compound; space group; system; theory; remark; result; experimental value
Ba2TiPbO6; P4mm; -; r2SCAN; doubtful: it includes the strain energy of another functional's geometry; formation energy per atom -2.67 eV per atom; -
GeHg2SnO5; P3m1; at 1.5 GPa; r²SCAN+D3(BJ); -; ΔV/V -3.361 %; -
V2Fe2O3F9; P1, no. 1; -; r2SCAN; -; calculated band gap on the k-point mesh, which may exceed the true gap (0 if below 0.1 eV) 0.00 eV; -
ScGaN2; P4/mmm, no. 123; using the ScInN2 cell parameters; PBE; -; elastic constant C44 120.6 GPa; -
La2ScAlO6; P4/mmm, no. 123; at p = 1.5 GPa; optB86b-vdW; -; electron effective mass m* 0.63 m0; -
In6Se7; P2_1/m, no. 11; (001) in-plane biaxial strain of +0.8%; PBEsol; -; volume 25.5 Å^3/atom; unstrained In6Se7 (P21): volume 25.55 Å³/atom (diffraction)
chalcopyrite CGSe; -; at p = 1 GPa; PBEsol+U; -; calculated band gap 0.78 eV; CuGaSe2 (chalcopyrite, I-42d) at ambient pressure: band gap 1.65 eV (direct)
FeB; Pnma; -1.5% biaxial strain in the (001) plane, other dimensions held; PBEsol; -; "N(E) within ~0.2 eV of EF 0.773 states/eV per atom; spin polarization near EF -78.40 %; highest spin magnetic moment among all atomic sites 1.133 Bohr magnetons; E_strain 8.192 meV/atom; average of the two in-plane principal stresses (tension taken as positive) -11.64 GPa"; unstrained FeB (Pnma): ordered moment 1.1 μB (for Fe, 4 K, magnetisation)
cesium manganese triiodide (CsMnI3); P6_3/mmc, no. 194; (0001)-plane biaxial strain: -3.6%, cell clamped out of plane; r2SCAN; -; magnetization M 0.00 μ_B/atom; -
θ-aluminum(III) oxide; -; (001) in-plane biaxial strain of -4.5%; rigid-ion Morse (force field); -; volume 8.5 Å^3/atom; unstrained Al2O3 (C2/m): volume 9.37 Å³/atom (diffraction)
GeSi3O8; P2/m; -; GLLB-SC; -; hole effective mass (harmonic mean over directions) 1.557 m0; -
hexagonal diamond Si; P63/mmc; -0.5% biaxial strain in the (10-10) plane; spline MEAM (force field); -; volume 19.9 Å^3/atom; unstrained Si (Fd-3m): volume 20.02 Å³/atom (300 K, diffraction)